First-principles data

SiC (space group P-3m1), temperature: 900, bands: hse06, carriers: holes, doping: 19 by phonons at Γ and the response to a field (r2SCAN) => static dielectric constant used in AMSET 9.6, ħω_po 115 meV
Ba3SiO5 (space group Pa-3) by r2SCAN0 => atomic volume 17 Å3/atom; vs experiment: Ba3SiO5 (I4/mcm): volume = 16.62 Å³/atom (diffraction)
Na2BaCd4 (space group I4/mmm) by r2SCAN => incompressibility 27 GPa
Mg2P2Se6 (space group P-31c) by HSE06+D3 => atomic volume 22 Å3/atom; vs experiment: Mg2P2Se6 (R-3): volume = 23.91 Å³/atom (diffraction)
W4GeSi7 (space group P4/mmm) by r2SCAN => enthalpy of formation 0.0 eV/atom
Ba6SrBi3F8(105) surface (space group P4/mmm) by r2SCAN+rVV10 => work function 2.9 eV
Ba2RuC18H18Cl6 (space group P-3) by the Bethe-Salpeter equation (on r2SCAN's bands) => E_b^BSE (lowest singlet exciton) 2.575 eV, offset above S_1 of the lowest singlet exciton that is not optically dark 2001 meV, singlet–triplet energy gap ΔE_ST 514.1 meV
BiSbTe (space group P3m1) by r2SCAN+rVV10 => modulus of elasticity in shear 20 GPa, Young's modulus (Y) 52 GPa
CuIn2AlO5 (space group P-6m2) by r2SCAN (remark: without LO-TO splitting) => highest optical phonon frequency at Γ 749 1/cm
Zr8O15(001) surface (space group P1) by r2SCAN => specific surface energy 1.1 J m⁻²
Pt2Au4Ga (space group Cmmm) by r2SCAN => magnetic moment 0.0 μ_B/atom
Ce3MnC3 (space group Cmcm) by r2SCAN => magnetic moment 0.0 μ_B/atom